DFT results

crystal; space group; system; experiment; theory; remark; result
CuC2N3 (copper(I) dicyanamide); #63; aluminum replacing carbon, 1/12 substitution; -; r2SCAN+D3(BJ); -; "net magnetic moment of the simulation cell (spin only) 1 Bohr magnetons; largest atomic spin magnetic moment 0.238 Bohr magnetons"
BaPt2Al2; #129; -; -; rev-vdW-DF2; doubtful: it includes the strain energy of another functional's geometry; heat of formation -0.9 eV per atom
H2NiC2N4; #58; -; -; DD-RSH-CAM; -; "calculated width of the largest electronic gap close to E_F 5.821 eV; calculated energy gap between occupied and unoccupied states 5.821 eV; largest atomic spin magnetic moment 1.829 Bohr magnetons"
CrIr5; Amm2; (110) surface, 6.9 Å film; -; r²SCAN; doubtful; vacuum work function 5.0 eV
InAl2NAs2; #8; silicon replacing nitrogen, 1/6 substitution; -; HSE; -; DOS near E_F (about ±0.4 eV) 0.123 states/eV per atom
Mn2AgAl3; #123; (101) surface plane, 10.7 Å thick; -; MS-B86bl; -; net magnetization 1.0 μ_B/atom
MgZn2Te3; #20; -; -; HISS; -; calculated E_g 2.8 eV
NiAs-type niobium monosulfide; -; -; volume = 15.42 Å³/atom (diffraction); PET-OMat-S (machine-learned potential); -; cell volume per atom 16 Å3/atom
Cs2BiCl5; #107; neutral vacant bismuth site, calculated in a cell of 32 atoms; -; GGA-PBEsol; -; "net magnetic moment of the simulation cell (spin only) 0.999 Bohr magnetons; largest atomic spin magnetic moment 0.271 Bohr magnetons"
UAl3 (uranium trialuminide); #221; neutral vacant aluminum site, 32-atom cell, U-rich growth conditions; -; HSE; doubtful: it includes the strain energy of another functional's geometry; formation enthalpy 1.9 eV
RhPt3; #166; (11-20) surface plane, 5.5 Å thick; -; MACE-MPA-0 (machine-learned potential); -; specific surface energy 2.1 J/m2
Ag8Ga; #139; -; -; rev-vdW-DF2; doubtful: it includes the strain energy of another functional's geometry; heat of formation 0.0 eV per atom
TaW2Mo2; R-3m; (10-11) surface, 11.2 Å film; -; HSE; -; DOS near E_F (about ±0.2 eV) 0.518 states/eV per atom
K3Au3As2; R-3m; -; -; GGA-PBEsol; -; bulk elastic modulus 27 GPa
Cr2O3 (chromia); -; (010)-oriented film, thickness of about 8 Å, with substitution of the outermost Cr by Al; -; MS-B86bl; -; net magnetization 0.6 μ_B/atom
GdNbO4; P2/c; -; -; GGA-PBEsol; -; average bond length from Nb to its 6 closest atoms 2.024 angstrom